Computed values

With PBE0, we obtain for CuSb$_{4}$AlTe$_{8}$ (space group C2/m, monoclinic) (ε_[010] = +2%, uniaxial) a calculated smallest direct gap of 0.211 eV. With PBE0@PBE, we obtain for HfSnO$_{4}$ (space group R-3m, rhombohedral) a calculated smallest direct gap of 4.985 eV. Calculations on Al$_{2}$AsSb (space group P-4m2, tetragonal) (ε_[100] = -3%, uniaxial) with DFT-LDA yield a calculated smallest direct gap of 0.437 eV. With PW91, we obtain for normal spinel MgAl$_{2}$O$_{4}$ a calculated smallest direct gap of 5.198 eV. With mBJ, we obtain for Li$_{2}$HfMoO$_{6}$ (space group R-3, rhombohedral) a calculated smallest direct gap of 3.205 eV. With MS2, we obtain for Ga$_{5}$AlN$_{4}$P$_{2}$ (space group Cm, monoclinic) ((001) biaxial strain, ε = +1%) a calculated smallest direct gap of 0.216 eV. With HSE06@PBE, we obtain for Cd3SeTe2 (space group Imm2) (+1.5% biaxial strain in the (010) plane, other dimensions held) a calculated smallest direct gap of 1.148 eV. Calculations on alpha-quartz SiO2 (space group P3221) (+1.5% uniaxial strain along [0001]) with HSE06@PBE yield a calculated smallest direct gap of 7.930 eV. Experiment gives unstrained SiO2 (P42/mnm) an optical gap of 8.75 eV (single crystal, 290 K, optical absorption threshold). Calculations on Zr$_{2}$Sn$_{2}$S$_{7}$Se (space group P3m1, trigonal) (pressurized to 1 GPa) with DFT (PBE) yield a calculated smallest direct gap of 0.907 eV. With LAK, we obtain for cubic CsSnBr3 (space group Pm-3m) a calculated smallest direct gap of 0.984 eV. With r2SCAN meta-GGA, we obtain for Ba$_{4}$HfZrPb$_{2}$O$_{12}$ (space group Cmmm, orthorhombic) (using the Ba$_{4}$HfZrTi$_{2}$O$_{12}$ cell parameters) a calculated smallest direct gap of 1.406 eV. With GW (G₀W₀@PBEsol), we obtain for ScYO$_{3}$ (space group P3m1, trigonal) a calculated smallest direct gap of 5.903 eV. Calculations on CSi$_{2}$O$_{6}$ (space group C222, orthorhombic) with DFT (PBEsol) yield a calculated smallest direct gap of 6.017 eV. With r2SCAN meta-GGA, we obtain for Ba$_{3}$ZnP$_{2}$S (space group P4/mmm, tetragonal) (pressurized to 1.5 GPa) a calculated smallest direct gap of 0.943 eV. With HSE06@PBE, we obtain for CdZnSe$_{2}$ (space group Cm, monoclinic) ((001) biaxial strain, ε = -2.4%) a calculated smallest direct gap of 1.771 eV. In the lab, unstrained CdZnSe2 (alloy, F-43m) shows a band gap of 2.1 eV (experimental value quoted from Adachi's 2009 compilation). With HSE06 hybrid DFT, we obtain for Ba$_{2}$TiPbO$_{6}$ (space group Amm2, orthorhombic) a calculated smallest direct gap of 2.275 eV.